Formula & Space group & System & Theory & Remark & Result & expt. \\
\hline
Pb2HfTiO6 & P4/mmm & under 3 GPa pressure & DFT (PBEsol) & - & lattice constant a 4.014 Å; lattice constant c 7.944 Å; density 9.560 g/cm³; mean distance to the nearest neighbour 2.126 Å & - \\
PtPdCo2 & Pmmm & - & PET-OMat-S (machine-learned potential) & - & volume 13 Å³ per atom & - \\
InS & P6_3/mmc & - & DFT-LDA & - & calculated smallest direct gap 0.552 eV & InS (orthorhombic, Pnnm): smallest direct gap 2.58 eV (single crystal, 10 K, optical absorption) \\
TaVS5 & Pmm2 & - & PBE+D3(BJ) & - & longest distance from Ta to its first shell of neighbours 2.395 Å & - \\
Ta2B & P-3m1 & - & DFT (r2SCAN) & doubtful: it includes the strain energy of another functional's geometry & formation energy -0.4 eV per atom & - \\
SrRuO3 & Pm-3m & constrained to the SrNbO3 lattice & DFT-LDA & - & density of states within about 0.2 eV of the Fermi level 0.748 states/eV per atom; spin polarisation near the Fermi level 13.48 %; largest spin moment on one atom 0.964 μB & unstrained SrRuO3 (perovskite, Pnma): ordered moment 1.4 μB (for Ru, neutron diffraction) \\
NaLiHgTe2 & P-4m2 & - & DFT (PBEsol) & - & lattice constant a 4.737 Å; lattice constant c 6.715 Å; density 5.352 g/cm³; mean distance to the nearest neighbour 2.897 Å & - \\
Sn3As4 & P-43m & - & DFT-LDA & - & volume 27 Å³ per atom & - \\
Zr3N4 & I-43d & - & PET-OMat-S (machine-learned potential) & - & formation energy -1.5 eV per atom & - \\
W3MoSe4Te4 & Pm & -1.2% uniaxial deformation along [100] & rev-vdW-DF2 & - & energy relative to the unstrained cell 1.571 meV/atom; uniaxial stress, positive in tension -1.767 GPa & - \\
PtNi3 & Cmmm & - & revTPSS & - & density of states within about 0.2 eV of the Fermi level 1.348 states/eV per atom; spin polarisation near the Fermi level -66.87 %; largest spin moment on one atom 0.782 μB & - \\
AlBN2 & R3m & biaxially strained by -0.5% in the (0001) plane & PBE0@PBE & - & calculated band gap 5.1 eV & - \\
Sr3PbF8 & Pm-3m & - & LDA (VWN) & - & hole mass (harmonic mean over directions) 2.538 m_e & - \\
ordered PbGe0.5Sn0.5 & P-4m2 & - & MACE-MPA-0 (machine-learned potential) & - & formation energy 0.2 eV per atom & - \\
GaAlS3 & Pmn2_1 & - & PBE+D3(BJ) & - & volume 22 Å³ per atom & - \\
ordered Ta0.5Nb0.5O2 & P-42_1m & - & PET-OMat-S (machine-learned potential) & - & volume 12 Å³ per atom & - \\